First-principles data

Q: What does HSE06@PBE give for BiSbS3 (C2/m)?
A: The computed band gap is 1.06 eV.

Task: estimate the PBE result for Nb3CN2 (C2/m) (-2.25% biaxial strain in the (001) plane).
Answer: computed band gap 0.00 eV

Q: What does HSE06 give for ScGa2AlO6 (P-6m2)?
A: The computed band gap is 4.35 eV.

Q: What does PBE0 give for ScCu2InO4 (C2/m) ((010) in-plane biaxial strain of +2%)?
A: The computed band gap is 3.10 eV.

Q: What does LAK give for La2In (P63/mmc) (constrained to the Gd2In lattice)?
A: The computed band gap is 0.00 eV.

Q: What does PBEsol give for Ga2TeS (Ima2) (+1.5% biaxial strain in the (001) plane)?
A: The computed band gap is 0.16 eV.

Task: estimate the HSE06@PBE result for LiH (Fm-3m) (-1% uniaxial strain along [111]).
Answer: computed band gap 3.98 eV

Task: estimate the r²SCAN+rVV10 result for TaMo2ReS8 (P2/m) (at a pressure of 4.5 GPa).
Answer: computed band gap 0.00 eV

Q: What does GFN1-xTB (tight binding) give for GeSi2 (P3m1) (-3% uniaxial strain along [0001], other dimensions held)?
A: The computed band gap is 0.18 eV.

Task: estimate the r²SCAN+D3(BJ) result for Ag3Cu3AlSn (Pm) ((001) in-plane biaxial strain of +3.6%).
Answer: computed band gap 0.00 eV

Task: estimate the PBEsol result for BaPb2Sn3O9 (P4/mmm) (uniaxial strain ε = +1.5% along [110]).
Answer: computed band gap 1.10 eV

Q: What does PBEsol give for TaWCN (R3m) (uniaxial strain ε = -1.5% along [0001])?
A: The computed band gap is 0.00 eV.

Q: What does HSE06@PBE give for Zn2InAlO5 (P63/mmc) ((0001) in-plane biaxial strain of +2%)?
A: The computed band gap is 3.25 eV.

Task: estimate the LDA result for monoclinic Cu2SnS3 (-2.4% strain along [010], no Poisson relaxation).
Answer: computed band gap 0.00 eV

Q: What does B3LYP give for SnSSe (P2/m) (uniaxial strain ε = +2% along [001])?
A: The computed band gap is 1.72 eV.
As measured, SnSSe (alloy, P-3m1) has a band gap of 1.59 eV (nanostructure, diffuse reflectance).

Q: What does RPBE+D3 give for wurtzite AlSb?
A: The computed band gap is 1.04 eV.
When AlSb (phase not stated) is measured, the band gap is 1.6 eV (indirect, conduction minimum near X).

Q: What does PBEsol give for InGaPSb (P3m1) (constrained to the InGaAsSb lattice)?
A: The computed band gap is 0.00 eV.

Q: What does rev-vdW-DF2 give for CuSn5O6 (P4mm) (ε_biax = +2.4% in the (001) plane, all other strains zero)?
A: The computed band gap is 0.00 eV.

Q: What does WC give for MgZnO2 (C2/m)?
A: The computed band gap is 1.97 eV.
In experiments on MgZnO2 (alloy, P63mc), the band gap is 4.5 eV (film).

Q: What does rev-vdW-DF2 give for CrS2 (R-3m) (remark: doubtful)?
A: The computed band gap is 0.00 eV.

Q: What does LDA give for NaCl-type NaH ((001) in-plane biaxial strain of +1%)?
A: The computed band gap is 3.51 eV.

Task: estimate the r²SCAN+D3(BJ) result for ZrTiSe4 (P2/m) ((100) in-plane biaxial strain of +2.4%) (remark: doubtful: the gap is so narrow that the bands may be crossed or inverted).
Answer: computed band gap 0.09 eV

Q: What does r²SCANh give for Ba2ZrHfO6 (P4/mmm) (at 8 GPa)?
A: The computed band gap is 4.89 eV.

Task: estimate the HSE06@PBE result for Zn2SnGeO6 (R3).
Answer: computed band gap 2.84 eV

Q: What does HSE06 give for a nanosheet of HfSe2 (ε_biax = +4% in plane)?
A: The computed band gap is 1.73 eV.

Q: What does HSE06@PBE give for Na2HCl (R-3m) ((10-10) in-plane biaxial strain of +1%)?
A: The computed band gap is 4.94 eV.

Task: estimate the PBE+D3(BJ) result for WMoS2Te2 (P3m1) ((0001) in-plane biaxial strain of +3%).
Answer: computed band gap 0.24 eV

Task: estimate the PW91 result for Na6S5O (P3) (uniaxial strain ε = +1% along [1-100]).
Answer: computed band gap 0.96 eV

Task: estimate the HSE03 result for a nanosheet of MoSe2 (uniaxial strain εxx = -0.5%, x ∥ shortest lattice vector).
Answer: computed band gap 1.77 eV

Q: What does PBE give for In4Ga2P3Sb3 (Cm) ((001) in-plane biaxial strain of +1.6%)?
A: The computed band gap is 0.00 eV.

Q: What does PBE give for RuO2 (Fm-3m) (at a pressure of 6 GPa)?
A: The computed band gap is 0.59 eV.
In experiments on RuO2 (phase not stated) at ambient pressure, the band gap is 0 eV (metallic, no gap).

Q: What does HSE06 give for Sc2InYN4 (Cmmm)?
A: The computed band gap is 1.85 eV.